cubic HfO6SnSr2 (space group Fm-3m, No. 225)
functional: DFT-r2SCAN
volume: 13.6 Å³/atom

rhombohedral COZr2 (space group R-3m, No. 166), at 7.5 GPa
functional: DFT-PBEsol
volume: 12.0 Å³/atom

Mg3Cu2O4Cl2 (space group I4/mmm), at 12 GPa
functional: DFT (LDA)
volume: 10.9 Å³/atom

tetragonal Ge5Sn (space group I-4m2, No. 119)
functional: GFN1-xTB (tight binding)
volume: 25.5 Å³/atom

cubic FeLa2S6V (space group Fm-3m, No. 225)
functional: MACE-MPA-0 (machine-learned potential)
volume: 20.4 Å³/atom

β-Ga2O3 (space group C2/m), +3% biaxial strain in the (001) plane
functional: GFN1-xTB (tight binding)
volume: 11.7 Å³/atom
observed: unstrained Ga2O3 (C2/m): volume 10.44 Å³/atom (273 K, diffraction)

rhombohedral Co4Mn3 (space group R-3m, No. 166), biaxial ε_∥ = -2%, (0001) plane
functional: DFT (LDA)
volume: 9.5 Å³/atom

layered LiO2Ti (space group R-3m, No. 166), [1-100] axis strained uniaxially by -0.8%
functional: DFT-PBEsol
volume: 8.8 Å³/atom

scheelite-type silver pertechnetate (space group I41/a, No. 88), [001] axis strained uniaxially by +3%
functional: DFT-PBE
volume: 14.6 Å³/atom
observed: unstrained AgTcO4 (I41/a): volume 13.84 Å³/atom (100 K, diffraction)

CdHgTe2 (space group Cm)
functional: MACE-MPA-0 (machine-learned potential)
volume: 36.9 Å³/atom

rocksalt yttrium antimonide
functional: DFT-PBE
volume: 29.8 Å³/atom
observed: volume 29.28 Å³/atom (diffraction)

HfSiCSn (space group Cm), at 0.5 GPa
functional: DFT-PBEsol
volume: 17.7 Å³/atom